Computed values

With revPBE, we obtain for MoReS3Se [P3m1] a magnetization M of 0.00 Bohr magnetons per atom.
Calculations on In5AlSb6 [Immm] with TPSS (remark: doubtful: it includes the strain energy of another functional's geometry) yield a formation enthalpy of 0.05 eV per atom.
Calculations on antimony sulphoiodide [P2_1/m, No. 11] (-0.5% uniaxial strain along [100]) with rev-vdW-DF2 yield a uniaxial stress (+ tensile, − compressive) of -0.127 GPa.
With PBE+D3(BJ), we obtain for 2H-stannic sulfide (-0.5% biaxial strain in the (0001) plane) a cell volume per atom of 22.3 Å³ per atom.
With PBEsol, we obtain for Ge3N8Si3 [P-6, No. 174] (+1% uniaxial strain along [0001], other dimensions held) a strain energy E_s of 1.609 meV per atom and a uniaxial stress (+ tensile, − compressive) of 4.543 GPa.
Calculations on Co2NiPtSi4 [Pm, No. 6] (-0.5% biaxial strain in the (001) plane) with PBE yield a calculated band gap E_g of 0.00 eV.
Calculations on PdNiGe [P63/mmc] with PBEsol yield a crystallographic density D_x of 10.12 g/cc, an average distance from each atom to its closest neighbor of 2.469 Å, a cell length a of 4.063 Å, a unit cell dimension c of 5.456 Å and an average nearest-neighbor distance at the 14-coordinate Pd site of 2.716 Å. As measured, PdNiGe (PbFCl type, P4/nmm) has a density of 9.74 g/cm³ (X-ray density, X-ray diffraction).
Calculations on MgO4SnZn [Imma, No. 74] (at 1.5 GPa) with rigid-ion Morse (force field) yield a cell volume per atom of 11.3 Å³ per atom.
With PBE+U, we obtain for CsMnTlF6 [Imma] a cell volume per atom of 20.0 Å³ per atom.
With PBEsol, we obtain for Hf2O7Sb2 [Fd-3m, No. 227] a calculated band gap E_g of 2.16 eV.
Calculations on macedonite (lead titanium oxide) (+1.6% biaxial strain in the (001) plane) with PBEsol (remark: without LO-TO splitting) yield an ω_max(Γ) of 615 cm-1. As measured, unstrained PbTiO3 (tetragonal perovskite, P4mm) has a highest zone-centre phonon of 626.8 cm⁻¹ (ceramic, 300 K, unpolarised Raman).
Calculations on GeSi9 [I-4m2, No. 119] with MACE-MPA-0 (machine-learned potential) yield a Voigt–Reuss–Hill shear modulus of 47.93 GPa, an E_VRH of 120.9 GPa, a c11 of 159.4 GPa, a c12 of 29.00 GPa, a c13 of 63.87 GPa and a c33 of 126.5 GPa.